DFT results

Task: estimate the r²SCAN result for In2SrAs2 in P63/mmc.
Answer: energy of the cheapest swap of two unlike atoms 3.03 eV

Q: What does r²SCAN+rVV10 give for the ordered HgTe0.2S0.8(118) surface in I-4m2?
A: The surface energy is 0.3 J/m2.

Task: estimate the r²SCAN+rVV10, against HSE06's band edges result for a native Se interstitial in MgAg2GeSe4 in I-4.
Answer: defect's donor level, below the conduction-band bottom 1.23 eV and defect's deepest level, from the nearer band edge 0.35 eV

Q: What does HSE06 give for In15BiPb8O40 in Cm?
A: The calculated band gap is 1.0 eV.

Q: What does r²SCAN give for TaTiN2 in P4/mmm?
A: The share of the equilibrium shape on {001} is 31.2 %.

Task: estimate the PBE0 result for CdMg4Ca7O12 in P3m1.
Answer: volume 12 Å³/atom

Task: estimate the r²SCAN+rVV10 result for the (10-14) surface of Sc2In2N in R-3m.
Answer: surface energy 1.1 J/m2

Task: estimate the BEEF-vdW result for Al2Zn3Ag4 in P-1.
Answer: density 7.51 g/cm³, energy above competing phases 12 meV/atom and states at Fermi level 0.25 per eV per atom

Task: estimate the RPA, on RPBE's structures result for the β-GaNi(110) surface.
Answer: adsorption energy of H in the RPA -0.02 eV, adsorption energy of CO in the RPA -0.61 eV and adsorption energy of H less that of CO in the RPA 0.58 eV

Q: What does DD-r²SCANH with spin-orbit coupling give for zinc-blende GaAs?
A: The calculated band gap is 1.4 eV.
Experimentally, it has a band gap of 1.42 eV (zincblende, 300 K, spectroscopic ellipsometry).

Task: estimate the the study of adsorption in HSE06 (starting from r²SCAN's structures) result for the Ni6Sc3Ge2(110) surface in Im-3m (remark: on one of two sides that nearly tie).
Answer: adsorption energy of CH3 by HSE06 -0.07 eV and adsorption energy of H less that of CH3 by HSE06 -1.28 eV

Task: estimate the r²SCAN result for the MoSc3O6(21-31) surface in R-3 (alternate slab termination).
Answer: surface energy 1.4 J/m2

Task: estimate the HSE06 result for Tl2ThTe3 in C2/m.
Answer: calculated least direct gap 2.28 eV and calculated band gap with spin-orbit coupling 1.70 eV

Q: What does the study of doping limits (r²SCAN+rVV10, against HSE06's band edges) give for In3ScS6 in I41/amd?
A: The p-type doping limit above the valence-band top is 0.93 eV and the n-type doping limit below the conduction-band bottom is -0.32 eV.

Task: estimate the the study of adsorption in HSE06+D4 (starting from r²SCAN's structures) result for the La2SiO5(10-1) surface in P21/c.
Answer: adsorption energy of H by HSE06+D4 1.352 eV

Task: estimate the r²SCAN result for ZrSbSe in Pnma.
Answer: volume 22 Å³/atom